Simulation summary

Task: estimate the r2SCAN meta-GGA result for Cs3PoF (Pm-3m, no. 221).
Answer: V/N 41.2 A^3/atom

Task: estimate the r2SCAN meta-GGA result for the Ta-Ti-Co compound TaTiCo10 (Pmmm, no. 47) (remark: doubtful).
Answer: V/N 11.6 A^3/atom

Task: estimate the EAM (force field) result for the Ag-Al compound Ag2Al (C2/c, no. 15).
Answer: V/N 17.0 A^3/atom

Task: estimate the rVV10 result for SnPAs2 (R3m).
Answer: V/N 24.5 A^3/atom

Q: What does MACE-MPA-0 (machine-learned potential) give for HfZr7C4O (R3m, no. 160)?
A: The V/N is 15.7 A^3/atom.

Q: What does optB88-vdW give for Sc2S2Se (R-3m, no. 166)?
A: The V/N is 22.4 A^3/atom.

Q: What does DFT (PBEsol) give for the Cs-K-Mg-Pb compound CsKMgPb (Amm2, no. 38)?
A: The V/N is 43.3 A^3/atom.

Q: What does rev-vdW-DF2 give for W2V2STe7 (P3m1) (+2% biaxial strain in the (0001) plane)?
A: The V/N is 24.9 A^3/atom.

Task: estimate the rVV10 result for C6H12Bi2O8 (P-1, no. 2).
Answer: V/N 11.6 A^3/atom

Q: What does r2SCAN meta-GGA give for the Mg-Y-Ni compound MgY2Ni9 (R3m, no. 160) (remark: doubtful)?
A: The V/N is 13.6 A^3/atom.

Task: estimate the r²SCAN+D3(BJ)-ATM result for C14H12Br4 (P-1, no. 2) (at 0.5 GPa).
Answer: V/N 11.8 A^3/atom
When C14H12Br4 (P-1) at ambient pressure is measured, the volume is 12.28 Å³/atom (100 K, diffraction).

Q: What does DFT (PBEsol) give for V3Se (vanadium selenide) (I-42m, no. 121)?
A: The V/N is 13.3 A^3/atom.

Task: estimate the DFT (PBEsol) result for In2Ga3As4Sb (I-4m2) (+1% uniaxial strain along [100]).
Answer: V/N 26.1 A^3/atom

Q: What does DFT (PBEsol) give for La3B2C2N2 (C2/m) (-1% biaxial strain in the (100) plane)?
A: The V/N is 15.1 A^3/atom.

Task: estimate the rev-vdW-DF2 result for TeI (P-1) (remark: doubtful: it relaxed to a cell whose proportions differ from the given one's by over 8%).
Answer: V/N 38.6 A^3/atom
In the lab, TeI (C2/m) shows a volume of 37.97 Å³/atom (diffraction).

Q: What does PBEsol+D3(BJ) give for Be3PbS4 (beryllium lead sulfide) (P-43m, no. 215)?
A: The V/N is 18.1 A^3/atom.

Q: What does BEEF-vdW give for cubic ScB12 (at 4.5 GPa)?
A: The V/N is 7.7 A^3/atom.
When ScB12 (Fm-3m) at ambient pressure is measured, the volume is 7.80 Å³/atom (diffraction).

Task: estimate the HSE06+D3(BJ) result for C4N5S3 (P-1) (+2% uniaxial strain along [010]).
Answer: V/N 13.7 A^3/atom
In experiments on unstrained C4N5S3 (P-1), the volume is 13.91 Å³/atom (293 K, diffraction).

Task: estimate the r2SCAN meta-GGA result for Mo6Co7 μ phase (+0.8% uniaxial strain along [0001]).
Answer: V/N 12.9 A^3/atom
In experiments on unstrained Mo6Co7 (R-3m), the volume is 12.90 Å³/atom (diffraction).

Task: estimate the PET-OMat-S (machine-learned potential) result for the La-Pd-Al compound LaPd4Al3 (C2/m, no. 12) (+1% biaxial strain in the (0001) plane).
Answer: V/N 18.2 A^3/atom

Q: What does DFT (PBEsol) give for the Ta-Cr-Os-Ru compound Ta6CrOsRu4 (Immm, no. 71) (at 1.5 GPa)?
A: The V/N is 15.2 A^3/atom.

Task: estimate the r²SCAN-L result for the Hf-Mn-Ga compound Hf2Mn3Ga (R-3m, no. 166) (at 5 GPa).
Answer: V/N 14.1 A^3/atom

Task: estimate the PET-MAD-S 1.6 (machine-learned potential) result for V3SbRh12 (Im-3m, no. 229).
Answer: V/N 13.8 A^3/atom

Q: What does MACE-MPA-0 (machine-learned potential) give for Bi6O8S (R-3, no. 148)?
A: The V/N is 18.1 A^3/atom.

Task: estimate the DFT (PBEsol) result for La2Pd3CuGa4 (P-4m2) (-0.8% uniaxial strain along [100]).
Answer: V/N 18.8 A^3/atom

Q: What does r2SCAN meta-GGA give for the Pd-In compound PdIn5 (P4/mmm, no. 123) (+0.75% uniaxial strain along [110])?
A: The V/N is 25.2 A^3/atom.

Q: What does PET-OMat-S (machine-learned potential) give for Sr3SnS (strontium tin sulfide) (Pm-3m, no. 221)?
A: The V/N is 36.3 A^3/atom.

Task: estimate the r²SCAN+rVV10 result for Ti2MoS4Se2 (P3m1, no. 156).
Answer: V/N 20.4 A^3/atom

Task: estimate the TM result for Al5InP2As4 (P3m1, no. 156) (-1% uniaxial strain along [1-100]).
Answer: V/N 22.5 A^3/atom

Q: What does rev-vdW-DF2 give for AsOF (P21/c, no. 14)?
A: The V/N is 16.0 A^3/atom.

Task: estimate the HSE06+D3 result for Sn4GeS4Se6 (P3m1).
Answer: V/N 24.6 A^3/atom

Q: What does PET-OMat-S (machine-learned potential) give for Cd3Zn2STe4 (Cm) (at 3 GPa)?
A: The V/N is 29.3 A^3/atom.